In2Ni3Se2 (R-3m), +1% equibiaxial strain in (0001) by r2SCAN → density of states within about 0.2 eV of the Fermi level 0.510 states/eV per atom, energy relative to the unstrained cell 1.338 meV/atom, mean in-plane stress, positive in tension 1.346 GPa
AgNCO (Pm) by PBEsol+D3(BJ) → volume 13 Å³/atom
indium monosulfide (InS) (Pnnm), under +3.38% shear between [010] and [100] by r2SCANh → onset of strong absorption (10 per μm) 2.794 eV, reflectance at 589 nm 24.93 %, refractive index at 589 nm 2.994, extinction coefficient at 589 nm 0.000, refractive index at 193 nm 2.018, extinction coefficient at 193 nm 2.041
CdPb4S2Se3 (R3m), 4 GPa by r2SCAN → volume 25 Å³/atom
CuRbCs2F6 (Fm-3m) by HSE06 → calculated band gap 4.0 eV
RbGeO (I4/mmm) by r2SCAN → lattice constant a 4.064 Å, lattice constant c 19.27 Å, density 3.633 g/cm³, mean distance to the nearest neighbour 2.141 Å
TiMo2Al2 (P4/mbm) by SevenNet-l3i5 (machine-learned potential) (remark: doubtful: it relaxed to a cell whose proportions differ from the given one's by over 8%) → volume 15 Å³/atom
Al2In2NSb3 (Pmm2) by HSE06 (remark: doubtful: it includes the strain energy of another functional's geometry) → energy of formation -0.2 eV/atom
Zn4Cd2MgTe7 (R3m) by HSE06 → energy of formation -0.6 eV/atom
LiNbO3-type zinc metastannate, -0.75% equibiaxial strain in (11-20) by r2SCAN → mean electron mass 0.22 m_e
Ni5CoSi3 (I-4m2) by r2SCAN → elastic constant C33 298.5 GPa, elastic constant C44 70.28 GPa, Poisson's ratio (Hill average) 0.338, longitudinal speed of sound in a polycrystal 6.501 km/s, transverse speed of sound in a polycrystal 3.219 km/s, elastic Debye temperature 469.3 K
ZrNa2SeO6 (R-3), +2% biaxial strain parallel to (0001), zero out-of-plane strain by MS1 → calculated band gap 1.8 eV
B2 GaCo, uniaxially strained by +2.4% along [001] by BLYP → volume 13 Å³/atom; vs lab value: unstrained GaCo (Pm-3m): volume = 11.92 Å³/atom (diffraction)
manganese ditelluride (MnTe2) (Cmce) by r2SCAN+rVV10 → density of states within about 0.2 eV of the Fermi level 0.428 states/eV per atom, spin polarisation near the Fermi level 63.82 %, largest spin moment on one atom 3.664 μB; vs lab value: MnTe2 (cubic, Pa-3): ordered moment = 5 μB (for Mn, 4.2 K)
manganese dioxide (MnO2) (Pnnm), +1% equibiaxial strain in (001) by PBEsol → net moment 0.0 μB/atom
Y2C3N6 (C2/m) by mTASK (remark: doubtful) → hole mass (harmonic mean over directions) 1.765 m_e